## non-crystalline In–Ga–Zn oxide with [In]:[Ga]:[Zn] = 1:3:2, O atom (bonded to 3 Ga; 2.90 Å from the defect) at interstitial H (charge +1; as a hydroxyl; nearest metals Ga at 2.3 Å, Zn at 2.4 Å, Ga at 3.3 Å, Zn at 3.3 Å and Zn at 3.4 Å)
HSE06 on r2SCAN geometries results
remark: such values missed their lab check; a learned potential made the glass
quadrupole coupling C_Q of ¹⁷O: 5.64 MHz

## C11b WSi2 with Cl substituted on Si sites at the (114)[1-10] symmetric tilt grain boundary, solute coverage of one atom per 0.82 nm²
r2SCAN results
remark: not checked against measurements
Rice-Wang change in the work of separation per solute atom (negative if embrittling) (solute at its most stable site on either fracture surface): -3.85 eV
change in the work of separation per area (solute at its most stable site on either fracture surface): -0.76 J/m²
free-surface segregation energy from a substitutional site in bulk WSi2 (negative if bound) (solute at its most stable site on either fracture surface): -5.95 eV

## gaseous ReO2F, name: fluorodioxorhenium
B2GP-PLYP-D3(BJ)//ωB97X-D3(BJ) results
remark: not checked against measurements; spin-contaminated
vertical ionization energy: 10.90 eV

## Ga2O3 in the amorphous state, O atom (neighbours Ga at 1.87 Å (which has 5 O), Ga at 1.89 Å (5 O), Ga at 1.89 Å (4 O); 2.71 Å from the defect) at an O vacancy (charge +2; the missing O was bonded to 3 Ga; nearest metals Ga at 1.9 Å, Ga at 2.1 Å, Ga at 2.3 Å, Ga at 3.0 Å and Ga at 3.1 Å), broadening of 1 eV, energy axis shifted so the ZnO peak matches experiment
r2SCAN with half a core hole results
remark: not checked against measurements; a learned potential made the glass; includes a lasting rearrangement of the glass
peak cross-section of the O K-edge absorption (1st of 3 peaks): 0.97 Mb
peak cross-section of the O K-edge absorption (2nd of 3 peaks): 1.04 Mb
peak cross-section of the O K-edge absorption (3rd of 3 peaks): 0.87 Mb

## L12 Pt3Zn
r2SCAN results
lattice constant a: 3.896 Å
measured: a = 3.893 Å (diffraction)

## H-terminated Si(111) (one H per surface Si atom), band of the N-C stretch of CH2 bonded to C and N (mixed with the N-C stretch of CH3 bonded to N; skeletal bend at Hf bonded to three N and Si; 3 modes per cell) at the reacting site after the step Si-H* + Hf(NEtMe)4 → Si-Hf(NEtMe)3* + HNEtMe, 1.2 nm² per periodic cell
rev-vdW-DF2 results
remark: the product may have lower forms
harmonic wavenumber (intensity-weighted mean): 1146 cm-1

## Cu2 Si2 Y1 (space group I4/mmm)
HSE06 results
remark: not checked against measurements
ballistic conductance per area (across the (001) plane): 0.460 ×10¹⁵ S/m²
ballistic conductance per area (across the (100) plane): 0.452 ×10¹⁵ S/m²
ballistic conductance per area (across the (110) plane): 0.426 ×10¹⁵ S/m²
ballistic conductance per area (across the (101) plane): 0.457 ×10¹⁵ S/m²
ballistic conductance per area (across the (111) plane): 0.433 ×10¹⁵ S/m²
ballistic conductance per area (mean over all planes): 0.455 ×10¹⁵ S/m²

## amorphous In-Zn-O with In:Zn = 1:3, O atom (bonded to 1 In and 2 Zn; 3.64 Å from the defect) at an O vacancy (charge +2; the missing O was bonded to 2 In and 2 Zn; nearest metals In at 2.2 Å, Zn at 2.5 Å, Zn at 2.5 Å, In at 2.7 Å and In at 3.2 Å)
r2SCAN results
remark: not checked against measurements; a learned potential made the glass; without the cell's charged background, about 0.2 eV higher per unit of positive charge; with the core hole its sign may differ
initial-state O 1s binding-energy shift (relative to its element's mean in the defect-free film): 0.00 eV
initial-state O 1s binding-energy shift (relative to the same atom without the defect): 0.14 eV